compound  space group  method  remark  formation enthalpy [eV per atom]  experiment
BaCaCuGe  #160  DFT-r2SCAN  -  -0.40  -
VWSe2Te2  #187  r²SCAN+rVV10  -  -0.46  -
Hf3Au  #223  RPA@r²SCAN  -  -0.23  -
Sc4AsSe3  #65  DFT (LDA)  -  -1.70  -
V2Al3  #12  DFT-HSE06  -  -0.33  -
stannite copper zinc silicon selenide  -  DFT-HSE06  doubtful: it includes the strain energy of another functional's geometry  -0.54  -
PbGeTe3  #162  r²SCAN+rVV10  -  -0.17  -
MgAg2SnS4  #111  SOGGA  -  -0.50  -
MoF5 (molybdenum pentafluoride)  #15  BEEF-vdW  -  -2.50  MoF5 (C2/m): formation enthalpy = -1387 kJ/mol, or -2.396 eV/atom (alkaline hydrolysis calorimetry)
YScPdAg  #38  r²SCAN+SOC  -  -0.57  -
Sr2Co6Al3Ga  #187  vdW-DF  doubtful: it includes the strain energy of another functional's geometry  -0.19  -
Hf4NbWAl6  C2/m  DFT-r2SCAN  -  -0.32  -
Cd4Hg2Se4TeS  #8  DFT-HSE06  -  -0.58  -
Cd2Hg2SeTe3  #156  DFT (LDA)  -  -0.25  -
Zr2IrPtCu2Al2  #115  DFT-PBEsol  -  -0.69  -
Y2Pt2Te  P-6m2  DFT (LDA)  -  -1.10  -
Sc2RhZn  #123  DFT-r2SCAN  -  -0.75  -
Cd2Ni3Si  R-3m  DFT-r2SCAN  -  -0.21  -
Sc2HfAu2  P-3m1  BLYP  -  -0.47  -
LiScCuAl  #216  DFT-HSE06  -  -0.39  -
NbAuAl  #187  DFT-r2SCAN  -  -0.29  -
Ba2TaNO3  #63  DFT (LDA)  doubtful: it includes the strain energy of another functional's geometry  -2.88  -
Cs2MgPbTe4  #121  MS-B86bl  -  -0.73  -
La4Al2O  #139  SevenNet-0 (machine-learned potential)  -  -1.03  -
Mg2Cd3Se2Te3  #44  DFT-r2SCAN  -  -0.85  -
SrCuAgGeSSe3  #1  DFT (LDA)  doubtful: it includes the strain energy of another functional's geometry  -0.68  -
Ga2AlB2N5  #8  MS-PBEl  -  -0.64  -
Sc2GaN3  #47  PBEsol+SOC  doubtful: it includes the strain energy of another functional's geometry  -1.37  -
Tl2Ga2S3Te  #156  r²SCAN+D3(BJ)  -  -0.39  -
AgCuAl  #40  DFT-r2SCAN  -  -0.09  -
SrPtGa2  #166  PET-OMat-S (machine-learned potential)  -  -0.68  -
Ga4SbAsBi2  I-4  N12  -  -0.07  -